Simulation summary

Task: estimate the PBEsol+U result for tetragonal LiFeCl4 (space group I-4, no. 82).
Answer: max. atomic spin moment ms 3.886 μ_B

Q: What does MACE-MPA-0 (machine-learned potential) give for orthorhombic Li2MgBr4 (space group Cmmm, no. 65) (+2.25% shear strain between [100] and [001]) (remark: without LO-TO splitting)?
A: The maximum zone-center phonon frequency (no LO-TO splitting) is 329 cm⁻¹.

Task: estimate the PBEsol result for AgCd2GaSeS3 (space group Cm) (remark: doubtful).
Answer: direction-averaged optical dielectric constant 7.400 and static refractive index n(0) averaged over directions 2.720

Q: What does LDA give for hcp Co (space group P63/mmc) (+1.5% shear strain between [1-100] and [0001])?
A: The calculated band-gap energy is 0.00 eV.
When unstrained Co (P63/mmc) is measured, the band gap is 0 eV (a metal, no gap).

Q: What does PBEsol give for tetragonal Ag4TiSe4 (space group I-42m, no. 121) (remark: without LO-TO splitting)?
A: The maximum zone-center phonon frequency (no LO-TO splitting) is 291 cm⁻¹.

Q: What does WC give for cubic MnFeNiGa (space group F-43m, no. 216) (at 10 GPa)?
A: The near-Fermi-level density of states (DOS, window half-width ≈ 0.2 eV) is 0.606 states/eV per atom, the Fermi velocity averaged over the Fermi surface is 1.637 10⁵ m/s, the spin polarization near EF is 82.49 % and the max. atomic spin moment ms is 2.620 μ_B.

Q: What does HSE06 give for trigonal GeS (space group P3m1, no. 156)?
A: The calculated smallest direct gap is 2.459 eV.
In the lab, GeS (Pnma) shows a smallest direct gap of 1.6 eV (single crystal, room-temperature absorption).

Task: estimate the mBEEF result for orthorhombic RuGa2 (space group Fddd, no. 70) (at 3 GPa) (remark: doubtful: the gap is so narrow that the bands may be crossed or inverted).
Answer: calculated band-gap energy 0.13 eV
In experiments on RuGa2 (Fddd) at ambient pressure, the band gap is 0.36 eV (polycrystal, 95% dense, Arrhenius fit of resistivity above 500 K).

Q: What does PBEsol give for monoclinic CuAl3 (space group P21/m, no. 11)?
A: The V/N is 14.7 A^3/atom.

Q: What does PBEsol give for tetragonal Al4NPAs2 (space group P-42m, no. 111)?
A: The formation energy from the elements is -0.52 eV atom⁻¹.

Q: What does HSE06+BSE give for rhombohedral AgNO3 (space group R3c, no. 161)?
A: The binding energy E_bind of the lowest momentum-direct exciton is 1.086 eV and the excitation energy of the lowest-lying bright excitonic state is 2.629 eV.

Q: What does SevenNet-l3i5+D3(BJ) (machine-learned potential) give for monoclinic Cs3RbAuI2Cl (space group Pm, no. 6)?
A: The formation energy from the elements is -1.45 eV atom⁻¹.

Q: What does LDA give for trigonal RbAu3Te2 (space group P-3m1, no. 164) (remark: doubtful: it relaxed to a cell whose proportions differ from the given one's by over 8%)?
A: The formation energy from the elements is -0.24 eV atom⁻¹.

Q: What does HSE06 give for SrEuAu2P2 (space group Imm2)?
A: The calculated band-gap energy is 0.00 eV.

Task: estimate the r2SCAN result for PbSnSSe (space group Pmm2).
Answer: formation energy from the elements -0.53 eV atom⁻¹

Q: What does PBEsol give for orthorhombic Ta2Ru2CN3 (space group Pmm2, no. 25)?
A: The Debye temperature derived from elastic moduli is 564.4 K.

Task: estimate the r²SCAN+SOC result for tetragonal ScHf2Rh3 (space group P4/mmm, no. 123).
Answer: V/N 17.0 A^3/atom

Q: What does PBEsol give for kesterite Cu2CdGeS4?
A: The V/N is 19.4 A^3/atom.
Experiment gives Cu2CdGeS4 (Pmn21) a volume of 19.85 Å³/atom (diffraction).

Q: What does r²SCAN+D3(BJ) give for trigonal InGa3Te3S (space group P3m1, no. 156) (+2% biaxial strain in the (0001) plane)?
A: The calculated smallest direct gap is 0.623 eV.

Q: What does MVS give for tetragonal MgFeNi2C (space group P4/mmm, no. 123)?
A: The near-Fermi-level density of states (DOS, window half-width ≈ 0.2 eV) is 0.745 states/eV per atom, the spin polarization near EF is -9.04 % and the max. atomic spin moment ms is 2.490 μ_B.

Q: What does r2SCAN give for half-Heusler TiPtSn?
A: The GH is 63.00 GPa, the polycrystalline Young's modulus (Hill) is 166.0 GPa, the C11 is 220.1 GPa, the C12 is 117.4 GPa, the C44 is 72.21 GPa and the Voigt-Reuss-Hill Poisson ratio ν_VRH is 0.318.

Task: estimate the PBEsol on HSE06 bands + spin-orbit coupling result for rhombohedral YAuS2 (space group R-3m, no. 166).
Answer: electron mobility averaged over all directions at 300 K 34.65 cm²/Vs, 300 K electron mobility parallel to the basal plane 33.04 cm²/Vs, c-axis component of the electron mobility tensor at 300 K 37.87 cm²/Vs, μh (300 K, directional average) 66.05 cm²/Vs, basal-plane hole mobility at 300 K 50.81 cm²/Vs and hole drift mobility μp (∥ c, T = 300 K) 96.54 cm²/Vs

Q: What does PBEsol give for monoclinic AgBS2 (space group P21, no. 4)?
A: The transverse acoustic velocity vT in polycrystalline form is 2.191 km s⁻¹ and the Debye temperature derived from elastic moduli is 279.2 K.

Q: What does r2SCAN give for trigonal AlVW (space group P3m1, no. 156)?
A: The (ρλ)_ab is 15.97 10⁻¹⁶ Ω m² and the bulk resistivity × MFP, c direction is 24.95 10⁻¹⁶ Ω m².